DFT results

- InSmSr₂ (Fm-3m): GGA-PBE volumetric mass density 4.791 g/cc, mean NN distance 3.673 Å, lattice parameter along the a axis 8.484 Å, mean Sm-site bond distance (CN = 8) 3.673 Å
- Sr₂CuO₃ (distrontium copper trioxide) (Immm): GGA-PBE volumetric mass density 5.307 g/cc, mean NN distance 2.156 Å, lattice parameter along the a axis 3.552 Å, unit-cell parameter b 3.976 Å, c lattice constant 12.71 Å, mean Cu-site bond distance (CN = 4) 1.978 Å [experiment: a = 3.503, b = 3.916, c = 12.716 Å (diffraction, on the paper's own axes)]
- SnHg3Hf4O12 (Im-3): GGA-PBEsol volumetric mass density 10.46 g/cc, mean NN distance 2.148 Å, lattice parameter along the a axis 8.024 Å, mean Hg-site bond distance (CN = 4) 2.304 Å
- CuLi₄F₅ (I4/mmm): GGA-PBEsol volumetric mass density 3.367 g/cc, mean NN distance 1.985 Å, lattice parameter along the a axis 2.914 Å, mean Cu-site bond distance (CN = 4) 2.061 Å